First-principles data

| formula | space group | case | method | remark | result | measured |
|---|---|---|---|---|---|---|
| HfVRe | Imma | - | PET-MAD-S 1.6 (machine-learned potential) | - | G_Hill 62.40 GPa; Hill-averaged Young's modulus 167.6 GPa; Poisson's ratio (Voigt–Reuss–Hill average) 0.343; polycrystalline longitudinal elastic wave velocity v_l 4.327 km s⁻¹; polycrystalline shear wave velocity 2.117 km s⁻¹; θ_D^el 277.9 K | - |
| ordered Cd0.5Hg0.5S0.5Se0.5 | P3m1 | - | PBEsol | doubtful | G_Hill 14.34 GPa; Hill-averaged Young's modulus 39.62 GPa; elastic constant C11 75.17 GPa; elastic constant C12 49.51 GPa; elastic constant C13 40.71 GPa; elastic constant C33 87.24 GPa | - |
| cubic strontium titanium oxide | - | - | r2SCAN | - | G_Hill 122.8 GPa; Hill-averaged Young's modulus 303.3 GPa; elastic constant C11 356.7 GPa; elastic constant C12 108.4 GPa; elastic constant C44 121.8 GPa | shear modulus = 117 GPa (perovskite, isotropic aggregate), Young's modulus = 267 GPa, C11 = 318.1 GPa (cubic, single crystal), C12 = 104 GPa (cubic perovskite, resonant ultrasound spectroscopy), C44 = 121.5 GPa (cubic, single crystal, 298 K) |
| PbAl2ZrO6 | P4/mmm | - | PBEsol | - | G_Hill 129.5 GPa; Hill-averaged Young's modulus 321.3 GPa; elastic constant C11 364.4 GPa; elastic constant C12 149.9 GPa; elastic constant C13 121.2 GPa | - |
| CdSnS3 | R32 | - | SevenNet-0 (machine-learned potential) | - | G_Hill 14.14 GPa; Hill-averaged Young's modulus 39.63 GPa; elastic constant C11 97.66 GPa; elastic constant C12 71.16 GPa; elastic constant C13 46.21 GPa; elastic constant C33 88.25 GPa | - |
| ordered In0.5Ga0.5AlO3 | R3 | - | PBE | - | G_Hill 93.70 GPa; Hill-averaged Young's modulus 242.2 GPa; elastic constant C11 357.7 GPa; elastic constant C12 156.1 GPa; elastic constant C13 104.7 GPa | - |
| WSO6 | P4/mmm | - | MACE-MPA-0 (machine-learned potential) | - | G_Hill 127.2 GPa; Hill-averaged Young's modulus 313.4 GPa; elastic constant C11 524.3 GPa; elastic constant C12 17.23 GPa; elastic constant C13 27.03 GPa; elastic constant C33 563.1 GPa | - |
| tetragonal lanthanum oxide chloride | - | - | PBEsol+SOC | - | G_Hill 38.13 GPa; Hill-averaged Young's modulus 98.63 GPa; elastic constant C11 144.7 GPa; elastic constant C12 51.67 GPa; elastic constant C13 57.69 GPa; elastic constant C33 100.9 GPa | - |
| ordered Sc0.8Al0.2N | R-3m | - | PET-OMAD-S (machine-learned potential) | - | G_Hill 154.5 GPa; Hill-averaged Young's modulus 371.8 GPa; elastic constant C11 428.3 GPa; elastic constant C12 104.4 GPa; elastic constant C13 93.80 GPa; elastic constant C33 436.9 GPa | - |
| magnesium silicon arsenide | Pna2_1 | - | SevenNet-l3i5 (machine-learned potential) | - | G_Hill 19.55 GPa; Hill-averaged Young's modulus 52.69 GPa; Poisson's ratio (Voigt–Reuss–Hill average) 0.348; polycrystalline longitudinal elastic wave velocity v_l 4.915 km s⁻¹; polycrystalline shear wave velocity 2.376 km s⁻¹; θ_D^el 274.7 K | - |
| TiNbO4 | Pmn2_1 | - | MACE-MPA-0 (machine-learned potential) | - | G_Hill 75.07 GPa; Hill-averaged Young's modulus 199.6 GPa; Poisson's ratio (Voigt–Reuss–Hill average) 0.329; polycrystalline longitudinal elastic wave velocity v_l 7.737 km s⁻¹; polycrystalline shear wave velocity 3.904 km s⁻¹; θ_D^el 577.2 K | - |
| Al3PAsSb | Imm2 | keeping the Ga3PAsSb lattice | r2SCAN | - | G_Hill 42.00 GPa; Hill-averaged Young's modulus 106.4 GPa; Poisson's ratio (Voigt–Reuss–Hill average) 0.267; polycrystalline longitudinal elastic wave velocity v_l 6.061 km s⁻¹; polycrystalline shear wave velocity 3.420 km s⁻¹ | - |
| Mo2O5 | Cmmm | - | LDA | - | G_Hill 85.99 GPa; Hill-averaged Young's modulus 231.2 GPa; highest Gamma-point phonon wavenumber of the calculated cell 785.4 1/cm; Poisson's ratio (Voigt–Reuss–Hill average) 0.344 | - |
| ordered MnSe0.5Te0.5 | P-4m2 | - | MACE-MPA-0 (machine-learned potential) | not the ground state | G_Hill 14.41 GPa; Hill-averaged Young's modulus 38.81 GPa; elastic constant C11 63.92 GPa; elastic constant C12 25.46 GPa; elastic constant C13 35.42 GPa; elastic constant C33 57.87 GPa | - |
| ZrS2 | P-3m1 | at 3 GPa | LDA | - | G_Hill 41.68 GPa; Hill-averaged Young's modulus 103.2 GPa; elastic constant C11 168.1 GPa; elastic constant C12 37.65 GPa; elastic constant C13 25.04 GPa; elastic constant C33 99.68 GPa | - |
| mercuric telluride | I-4m2 | - | PBEsol | doubtful | G_Hill 12.83 GPa; Hill-averaged Young's modulus 34.94 GPa; elastic constant C11 64.09 GPa; elastic constant C12 24.92 GPa; elastic constant C13 37.42 GPa; elastic constant C33 51.14 GPa | HgTe (F-43m): shear modulus = 14.6 GPa (290 K, Hill average from single-crystal stiffnesses), Young's modulus = 39.4 GPa (290 K, Hill average from single-crystal stiffnesses) |